At the PET-OMat-S (machine-learned potential) level, CoCu₂ (P-3m1, no. 164) shows a lowest zone-centre optic mode frequency (negative when imaginary) of 101.5 cm^-1. At the GLLB-SC level, PbZnSSe (Pmm2, no. 25) shows a hole effective mass (harmonic mean over directions) of 0.585 m0. According to DFT (LDA), YAgSb₂ (P4/nmm, no. 129) has a density of states within about 0.2 eV of the Fermi energy of 0.282 states/eV per atom. At the rSCAN level, rhombohedral GeSe (under biaxial strain of -1% in the (0001) plane) (remark: doubtful: it relaxed to a cell whose proportions differ from the given one's by over 8%) shows an atomic volume of 23.8 Å³ per atom. Measurements on unstrained GeSe (Pnma) find a volume of 22.57 Å³/atom (diffraction).